{"compound": "Fe5Co4Pd", "space_group": "#83", "method": "MACE-MPA-0 (machine-learned potential)", "Hill-averaged shear modulus G_H [GPa]": 85.79, "Hill Young's modulus E_H [GPa]": 224.8, "elastic stiffness coefficient c11 [GPa]": 314.0, "elastic stiffness coefficient c12 [GPa]": 115.3, "elastic stiffness coefficient c13 [GPa]": 164.8, "elastic stiffness coefficient c33 [GPa]": 256.2}
{"compound": "Zr2TiN", "space_group": "#194", "method": "PET-OMat-S (machine-learned potential)", "Hill-averaged shear modulus G_H [GPa]": 61.61, "Hill Young's modulus E_H [GPa]": 157.8, "elastic stiffness coefficient c11 [GPa]": 231.2, "elastic stiffness coefficient c12 [GPa]": 90.22, "elastic stiffness coefficient c13 [GPa]": 55.48, "elastic stiffness coefficient c33 [GPa]": 218.9}
{"compound": "CuAgZnBr4", "space_group": "#16", "method": "PET-OMat-S+D3(BJ) (machine-learned potential)", "Hill-averaged shear modulus G_H [GPa]": 3.65, "Hill Young's modulus E_H [GPa]": 10.40, "ω_max(Γ) of the simulation cell [1/cm]": 208.7, "Cu2ZnBr4–Ag2ZnBr4 mixing energy (P-42m endmembers as reference) [meV per atom]": 5.768, "Poisson's ratio from the Hill-averaged bulk and shear moduli": 0.427, "v_L (polycrystal) [km/s]": 2.414}
{"compound": "Ir2CuZn3", "space_group": "#10", "method": "PET-OMAD-S (machine-learned potential)", "Hill-averaged shear modulus G_H [GPa]": 67.30, "Hill Young's modulus E_H [GPa]": 180.3, "Poisson's ratio from the Hill-averaged bulk and shear moduli": 0.340, "v_L (polycrystal) [km/s]": 4.509, "transverse acoustic velocity v_T in polycrystalline form [km/s]": 2.223, "elastic Debye temperature θ_D [K]": 315.3}
{"compound": "Zr3TiRh4", "space_group": "#123", "method": "PET-OMAD-S (machine-learned potential)", "Hill-averaged shear modulus G_H [GPa]": 35.78, "Hill Young's modulus E_H [GPa]": 100.3, "elastic stiffness coefficient c11 [GPa]": 202.0, "elastic stiffness coefficient c12 [GPa]": 140.2, "elastic stiffness coefficient c13 [GPa]": 157.7, "elastic stiffness coefficient c33 [GPa]": 220.5}
{"compound": "Nb2Ni", "space_group": "I4/mcm", "method": "MACE-MPA-0 (machine-learned potential)", "Hill-averaged shear modulus G_H [GPa]": 48.07, "Hill Young's modulus E_H [GPa]": 133.3, "elastic stiffness coefficient c11 [GPa]": 264.6, "elastic stiffness coefficient c12 [GPa]": 193.2, "elastic stiffness coefficient c13 [GPa]": 144.7, "elastic stiffness coefficient c33 [GPa]": 265.9}
{"compound": "In4GaAs4Sb", "space_group": "#44", "method": "SevenNet-l3i5 (machine-learned potential)", "Hill-averaged shear modulus G_H [GPa]": 19.90, "Hill Young's modulus E_H [GPa]": 52.26, "Poisson's ratio from the Hill-averaged bulk and shear moduli": 0.313, "empirical Vickers hardness estimate [GPa]": 3.005, "v_L (polycrystal) [km/s]": 3.711, "transverse acoustic velocity v_T in polycrystalline form [km/s]": 1.937}
{"compound": "Sr2WO5", "space_group": "#5", "method": "DFT-PBEsol", "Hill-averaged shear modulus G_H [GPa]": 22.18, "Hill Young's modulus E_H [GPa]": 59.53, "ω_max(Γ) of the simulation cell [1/cm]": 823.7, "Poisson's ratio from the Hill-averaged bulk and shear moduli": 0.342, "v_L (polycrystal) [km/s]": 4.161, "transverse acoustic velocity v_T in polycrystalline form [km/s]": 2.039}
{"compound": "ScGeNbO6", "space_group": "#102", "method": "DFT-PBEsol", "Hill-averaged shear modulus G_H [GPa]": 100.9, "Hill Young's modulus E_H [GPa]": 260.6, "elastic stiffness coefficient c11 [GPa]": 267.4, "elastic stiffness coefficient c12 [GPa]": 172.3}
{"compound": "AgZnInSe3", "space_group": "Cm", "method": "DFT-PBEsol", "Hill-averaged shear modulus G_H [GPa]": 18.00, "Hill Young's modulus E_H [GPa]": 48.84, "Poisson's ratio from the Hill-averaged bulk and shear moduli": 0.357, "v_L (polycrystal) [km/s]": 3.770, "transverse acoustic velocity v_T in polycrystalline form [km/s]": 1.779, "elastic Debye temperature θ_D [K]": 202.4}
{"compound": "double perovskite La2NiTiO6", "method": "DFT-PBEsol", "Hill-averaged shear modulus G_H [GPa]": 74.43, "Hill Young's modulus E_H [GPa]": 194.8, "maximum spin magnetic moment on a single atom [μ_B]": 1.534, "Poisson's ratio from the Hill-averaged bulk and shear moduli": 0.309, "v_L (polycrystal) [km/s]": 6.317, "transverse acoustic velocity v_T in polycrystalline form [km/s]": 3.323, "observed": "ordered moment 2.05 μB (for Ni, 1.5 K, neutron powder diffraction)"}
{"compound": "Mg6Zn2Se5STe2", "space_group": "#42", "method": "SevenNet-0 (machine-learned potential)", "Hill-averaged shear modulus G_H [GPa]": 16.44, "Hill Young's modulus E_H [GPa]": 43.96, "ω_max(Γ) of the simulation cell [1/cm]": 309.9, "Mg3ZnSe3Te–Mg3ZnS3Te mixing energy (Pmm2 endmembers as reference) [meV per atom]": -1.771, "Poisson's ratio from the Hill-averaged bulk and shear moduli": 0.337, "v_L (polycrystal) [km/s]": 4.278}
{"compound": "AuAgIn4", "space_group": "#123", "method": "PET-MAD-S 1.6 (machine-learned potential)", "Hill-averaged shear modulus G_H [GPa]": 11.62, "Hill Young's modulus E_H [GPa]": 32.60, "elastic stiffness coefficient c11 [GPa]": 73.37, "elastic stiffness coefficient c12 [GPa]": 44.72, "elastic stiffness coefficient c13 [GPa]": 50.41, "elastic stiffness coefficient c33 [GPa]": 64.92}
{"compound": "Ge4TeSe3", "space_group": "#221", "method": "DFT (LDA)", "Hill-averaged shear modulus G_H [GPa]": 49.75, "Hill Young's modulus E_H [GPa]": 120.1, "ω_max(Γ) of the simulation cell [1/cm]": 146.2, "Poisson's ratio from the Hill-averaged bulk and shear moduli": 0.207, "v_L (polycrystal) [km/s]": 4.736, "transverse acoustic velocity v_T in polycrystalline form [km/s]": 2.878}
{"compound": "Nb2W5C2N5", "space_group": "#187", "method": "MACE-MPA-0 (machine-learned potential)", "Hill-averaged shear modulus G_H [GPa]": 158.5, "Hill Young's modulus E_H [GPa]": 418.8, "elastic stiffness coefficient c11 [GPa]": 635.2, "elastic stiffness coefficient c12 [GPa]": 283.7, "elastic stiffness coefficient c13 [GPa]": 234.8, "elastic stiffness coefficient c33 [GPa]": 742.9}
{"compound": "Hf2Ni3Cu4", "space_group": "#12", "method": "SevenNet-l3i5 (machine-learned potential)", "Hill-averaged shear modulus G_H [GPa]": 52.86, "Hill Young's modulus E_H [GPa]": 143.6, "Poisson's ratio from the Hill-averaged bulk and shear moduli": 0.359, "v_L (polycrystal) [km/s]": 4.648, "transverse acoustic velocity v_T in polycrystalline form [km/s]": 2.181, "elastic Debye temperature θ_D [K]": 310.3}
{"compound": "MgCd2ZnO4", "space_group": "#12", "method": "MACE-MPA-0 (machine-learned potential)", "Hill-averaged shear modulus G_H [GPa]": 54.72, "Hill Young's modulus E_H [GPa]": 145.0, "Poisson's ratio from the Hill-averaged bulk and shear moduli": 0.325, "v_L (polycrystal) [km/s]": 5.608, "transverse acoustic velocity v_T in polycrystalline form [km/s]": 2.856, "elastic Debye temperature θ_D [K]": 419.6}
{"compound": "Ta5Mo2", "space_group": "I4/mmm", "method": "MACE-MPA-0 (machine-learned potential)", "Hill-averaged shear modulus G_H [GPa]": 58.02, "Hill Young's modulus E_H [GPa]": 160.8, "elastic stiffness coefficient c11 [GPa]": 370.9, "elastic stiffness coefficient c12 [GPa]": 178.5, "elastic stiffness coefficient c13 [GPa]": 170.0, "elastic stiffness coefficient c33 [GPa]": 332.8}
{"compound": "AlN", "space_group": "P42/mnm", "method": "DFT-r2SCAN", "Hill-averaged shear modulus G_H [GPa]": 108.2, "Hill Young's modulus E_H [GPa]": 275.0, "elastic stiffness coefficient c11 [GPa]": 284.1, "elastic stiffness coefficient c12 [GPa]": 152.4, "elastic stiffness coefficient c13 [GPa]": 129.2, "elastic stiffness coefficient c33 [GPa]": 432.8, "observed": "AlN (P63mc): shear modulus 131 GPa, Young's modulus 340 GPa (98% AlN ceramic)"}
{"compound": "Sr3CaMgIn3", "space_group": "#160", "method": "PET-OMat-S (machine-learned potential)", "Hill-averaged shear modulus G_H [GPa]": 13.01, "Hill Young's modulus E_H [GPa]": 33.68, "ω_max(Γ) of the simulation cell [1/cm]": 162.1, "Sr4MgIn3–Ca4MgIn3 mixing energy (R-3m endmembers as reference) [meV per atom]": 8.385, "Poisson's ratio from the Hill-averaged bulk and shear moduli": 0.294, "v_L (polycrystal) [km/s]": 3.256}
{"compound": "RbWCl6", "space_group": "#166", "method": "PET-MAD-S 1.6 (machine-learned potential)", "Hill-averaged shear modulus G_H [GPa]": 6.01, "Hill Young's modulus E_H [GPa]": 15.70, "elastic stiffness coefficient c11 [GPa]": 19.40, "elastic stiffness coefficient c12 [GPa]": 11.01, "elastic stiffness coefficient c13 [GPa]": 7.31, "elastic stiffness coefficient c33 [GPa]": 33.40}
{"compound": "Nb14PtSn", "space_group": "#65", "method": "PET-OMAD-S (machine-learned potential)", "Hill-averaged shear modulus G_H [GPa]": 44.21, "Hill Young's modulus E_H [GPa]": 121.5, "Poisson's ratio from the Hill-averaged bulk and shear moduli": 0.373}
{"compound": "Ag8Cu", "space_group": "P-1", "method": "EAM (force field)", "Hill-averaged shear modulus G_H [GPa]": 28.83, "Hill Young's modulus E_H [GPa]": 79.36, "Poisson's ratio from the Hill-averaged bulk and shear moduli": 0.376, "v_L (polycrystal) [km/s]": 3.752, "transverse acoustic velocity v_T in polycrystalline form [km/s]": 1.671, "elastic Debye temperature θ_D [K]": 220.3}
{"compound": "Nb4CoIr3Pb4", "space_group": "#215", "method": "DFT-PBEsol", "Hill-averaged shear modulus G_H [GPa]": 58.32, "Hill Young's modulus E_H [GPa]": 156.9, "ω_max(Γ) of the simulation cell [1/cm]": 239.6, "NbIrPb–NbCoPb mixing energy (F-43m endmembers as reference) [meV per atom]": 7.881, "Poisson's ratio from the Hill-averaged bulk and shear moduli": 0.345, "v_L (polycrystal) [km/s]": 4.382}